As measured, Zr0.5Ti0.5O2 (alloy, Pbcn) has a band gap of 3.65 eV (diffuse reflectance at room temperature).
Task: estimate the HSE03 result for ordered Zr₀.₅Ti₀.₅O₂ (I4̄m2).
Answer: calculated smallest direct gap 3.809 eV

Task: estimate the DFT (PBEsol) result for ordered Al₀.₅Ga₀.₅N (Cm).
Answer: volume 11 Å³ per atom